First-principles data

- TiPt2Se6 (titanium platinum selenide) in P-3m1, ε_[1-100] = +1.2%, uniaxial: PBE+D3(BJ) atomic volume 20.6 Å^3/atom
- ZrHfO4 in P-4m2, +1% biaxial strain in the (001) plane: AM05 atomic volume 11.2 Å^3/atom
- BeZnSeTe in P3m1, +1.5% biaxial strain in the (0001) plane: DFT-PBEsol atomic volume 22.8 Å^3/atom
- zircon-type ScPO4 in I41/amd: PET-OMAD-S (machine-learned potential) atomic volume 10.5 Å^3/atom [observed: volume 10.50 Å³/atom (diffraction)]
- Sr2NbTiO6 (strontium niobium titanium oxide) in P4/mmm: PET-OMAD-S (machine-learned potential) atomic volume 12.4 Å^3/atom
- PbZrN2 in P3m1, at 3 GPa: PBE+D3(BJ) atomic volume 18.4 Å^3/atom
- Al2Ga2P2AsSb in Cm, -1% biaxial strain in the (100) plane: DFT-PBEsol atomic volume 22.5 Å^3/atom
- ordered Cd0.5Hg0.5Se0.5Te0.5 in R3m: Stillinger-Weber (force field) atomic volume 30.7 Å^3/atom
- L21 Fe2CoGa in Fm-3m: DFT-PBE atomic volume 12.0 Å^3/atom [observed: volume 11.99 Å³/atom (diffraction)]
- Ge5S4Se6 in P-3m1: rev-vdW-DF2 atomic volume 21.7 Å^3/atom
- MgNiTi2O6 (magnesium nickel titanium oxide) in R3, pressure: 5 GPa: DFT-PBEsol atomic volume 9.7 Å^3/atom
- DyCo2SnGe (dysprosium cobalt tin germanide) in I4mm: DFT-PBE atomic volume 17.9 Å^3/atom
- ordered GaP0.75Sb0.25 in Amm2, ε_[100] = +0.5%, uniaxial: LAK atomic volume 23.3 Å^3/atom
- NiSi in Pmmn: MS2 atomic volume 11.3 Å^3/atom [observed: NiSi (Pnma): volume 12.10 Å³/atom (diffraction)]
- Zr4Ti3N7 (zirconium titanium nitride) in C2/m, under biaxial strain of -2% in the (001) plane: DFT-PBEsol atomic volume 10.5 Å^3/atom
- IrSn2 intermetallic in Fm-3m, pressure: 2 GPa: SCAN atomic volume 20.5 Å^3/atom [observed: IrSn2 (Fm-3m) at ambient pressure: volume 21.22 Å³/atom (diffraction)]
- HgCd5S3Te3 in P3m1: PET-MAD-S 1.6 (machine-learned potential) atomic volume 30.2 Å^3/atom
- L21 GaMnNi2: PET-OMat-S (machine-learned potential) atomic volume 12.1 Å^3/atom
- KCaCO3F in P-6m2: WC atomic volume 14.1 Å^3/atom [observed: volume 14.34 Å³/atom (295 K, diffraction)]
- ordered Sn0.5Si0.5O2 in P-6m2: rigid-ion Morse (force field) atomic volume 22.5 Å^3/atom
- cubic Mn3Ga in Fm-3m, +0.5% biaxial strain in the (001) plane: DFT-PBE (remark: not the ground state) atomic volume 11.9 Å^3/atom
- GeSi2N4 in Pm, +1.6% uniaxial strain along [001]: SevenNet-0+D3(BJ) (machine-learned potential) atomic volume 11.1 Å^3/atom
- ordered Zr0.5Ti0.5As in P3m1, P3m1-ordered, unlike-pair fraction 23%: PET-OMat-S (machine-learned potential) atomic volume 19.0 Å^3/atom
- ordered Mg0.5Zn0.5O in P4/mmm, ε_[110] = -2.4%, uniaxial: DFT-PBE atomic volume 9.8 Å^3/atom
- GeO2 in Pccn, under biaxial strain of +1.5% in the (001) plane: PET-OMAD-S+D3(BJ) (machine-learned potential) atomic volume 16.0 Å^3/atom [observed: unstrained GeO2 (P42/mnm): volume 9.20 Å³/atom (diffraction)]
- ordered ZnGe0.5Si0.5N2 in P21, under biaxial strain of -1.5% in the (001) plane: MACE-MPA-0 (machine-learned potential) atomic volume 11.0 Å^3/atom
- GeSi2 in P3m1: DFT (r2SCAN) atomic volume 20.9 Å^3/atom
- InSb-I, under biaxial strain of +2% in the (001) plane: PET-OMat-S (machine-learned potential) atomic volume 37.1 Å^3/atom [observed: unstrained InSb (F-43m): volume 34.12 Å³/atom (diffraction)]
- HfNi2Si2 in I4/mmm, -2.4% biaxial strain in the (001) plane: DFT-PBE atomic volume 13.3 Å^3/atom
- Mg3Sr2As2O2 in I4/mmm: MACE-MPA-0 (machine-learned potential) atomic volume 18.6 Å^3/atom
- Ti2PdNiSi4 (titanium palladium nickel silicide) in Pm: DFT-PBEsol atomic volume 13.8 Å^3/atom
- Ta2O5 in Pmmn, +1% biaxial strain in the (100) plane: CHGNet 0.3.0+D3(BJ) (machine-learned potential) atomic volume 14.2 Å^3/atom [observed: unstrained Ta2O5 (Pmmm): volume 12.73 Å³/atom (diffraction)]